[PBEsol] cubic SnIn₂ (Fm3̄m, no. 225): average volume per atom = 30.0 Å³ per atom
[PET-OMAD-S (machine-learned potential)] trigonal CaSn₂Sb₂ (P3̄m1, no. 164): average volume per atom = 30.6 Å³ per atom
[PBEsol] AlB2-type MgB₂ (P6/mmm, no. 191), pressurized to 20 GPa: average volume per atom = 8.5 Å³ per atom [measured: MgB2 (P6/mmm) at ambient pressure: volume = 9.68 Å³/atom (diffraction)]
[PBEsol] tetragonal In₂PAs (I4̄2d, no. 122): average volume per atom = 26.8 Å³ per atom
[PBEsol] InGa3N4 (I-42m): average volume per atom = 12.3 Å³ per atom
[MACE-MPA-0 (machine-learned potential)] zincite (ZnO), +2.25% uniaxial strain parallel to [0001]: average volume per atom = 12.5 Å³ per atom [measured: unstrained ZnO (P63mc): volume = 11.90 Å³/atom (293 K, diffraction)]
[LDA] trigonal YScN₂ (P3m1, no. 156): average volume per atom = 14.8 Å³ per atom
[LDA] K2Te (Fm-3m): average volume per atom = 41.3 Å³ per atom [measured: volume = 46.50 Å³/atom (diffraction)]
[PBEsol] Al2BAs3 (I-4m2), -1.5% biaxial strain in the (110) plane: average volume per atom = 19.3 Å³ per atom
[r2SCAN] fcc Ca (Fm3̄m, no. 225), (111) in-plane biaxial strain of +1%: average volume per atom = 43.8 Å³ per atom [measured: unstrained Ca (Fm-3m): volume = 43.34 Å³/atom (diffraction)]
[GFN1-xTB (tight binding)] cubic Si₃C₅ (P4̄3m, no. 215): average volume per atom = 9.7 Å³ per atom
[LDA] cubic LiF (Fm3̄m, no. 225): average volume per atom = 7.5 Å³ per atom [measured: volume = 8.17 Å³/atom (diffraction)]
[PET-OMAD-S (machine-learned potential)] cubic YCd (Pm3̄m, no. 221): average volume per atom = 25.1 Å³ per atom [measured: volume = 25.72 Å³/atom (diffraction)]
[PET-OMat-S (machine-learned potential)] Ruddlesden-Popper Ba₂SnO₄: average volume per atom = 17.1 Å³ per atom [measured: volume = 16.17 Å³/atom (diffraction)]
[PET-OMAD-S (machine-learned potential)] B1 KCl: average volume per atom = 30.4 Å³ per atom [measured: volume = 31.08 Å³/atom (298 K, diffraction)]
[MS2] zinc-blende CdSe: average volume per atom = 28.5 Å³ per atom [measured: CdSe (P63mc): volume = 28.05 Å³/atom (diffraction)]
[PBE] trigonal CdZnS₂ (P3m1, no. 156): average volume per atom = 23.0 Å³ per atom
[MS2] tetragonal AlB₂N₃ (I4̄m2, no. 119), (001) in-plane biaxial strain of -0.8%: average volume per atom = 7.2 Å³ per atom
[LDA] arsenopyrite FeAsS: average volume per atom = 13.6 Å³ per atom [measured: volume = 14.62 Å³/atom (diffraction)]
[PBEsol] B4 MgSe: average volume per atom = 26.1 Å³ per atom
[r2SCAN] tetragonal CuIr (P4/mmm, no. 123): average volume per atom = 13.1 Å³ per atom
[MS2] B2 AlNi (Pm-3m): average volume per atom = 11.7 Å³ per atom [measured: volume = 11.96 Å³/atom (diffraction)]
[PBEsol] alpha-Mg₃Bi₂: average volume per atom = 27.5 Å³ per atom
[PBEsol] gamma-TiCu (P4/nmm, no. 129): average volume per atom = 13.8 Å³ per atom [measured: volume = 14.22 Å³/atom (diffraction)]